Computed values

Q: What does r2SCANh give for M'-YTaO₄ in P2/c?
A: The average volume per atom is 12.2 Å3/atom.
In the lab, it shows a volume of 12.22 Å³/atom (diffraction).

Q: What does revPBE give for aluminate sodalite Ca₄Al₆WO₁₆ in I4̄3m?
A: The average volume per atom is 16.0 Å3/atom.
Experimentally, it has a volume of 14.85 Å³/atom (diffraction).